Calculated properties

Q: What does HSE06 give for trigonal Ba₃Sc₂ZrO₉ in P3̄m1 ((112̄0) plane strained biaxially by +4.5%)?
A: The volume is 15 Å³/atom.

Q: What does LDA give for monoclinic HgZn₃S₂Se₂ in Pm?
A: The volume is 22 Å³/atom.

Task: estimate the rVV10 result for Be6S5O in P31m.
Answer: volume 13 Å³/atom

Q: What does PET-OMat-S (machine-learned potential) give for orthorhombic Mg₂CdS₂Se in Cmc2₁?
A: The volume is 25 Å³/atom.

Q: What does r2SCAN+D3(BJ) give for HfTiN2Br2 in P2/m?
A: The volume is 17 Å³/atom.

Task: estimate the HSE06 result for Ag3AuTeSe in R3 (+0.8% biaxial strain in the (0001) plane).
Answer: volume 25 Å³/atom

Task: estimate the r2SCAN result for B1 ZrC (-1% uniaxial strain parallel to [111]).
Answer: volume 13 Å³/atom
In experiments on unstrained ZrC (Fm-3m), the volume is 12.98 Å³/atom (298 K, diffraction).

Task: estimate the HSE06 result for tetragonal TiIn in P4/mmm.
Answer: volume 19 Å³/atom

Q: What does r2SCAN give for cubic LiVCoAl in F4̄3m ((001) plane strained biaxially by +2.4%)?
A: The volume is 12 Å³/atom.

Q: What does PBEsol give for TaZrN2 in P-62m?
A: The volume is 11 Å³/atom.

Task: estimate the PBEsol result for orthorhombic BeZn₃Se₂Te₂ in Pmm2.
Answer: volume 24 Å³/atom

Q: What does r2SCAN give for hexagonal CaZn₂O₃ in P6₃mc?
A: The volume is 14 Å³/atom.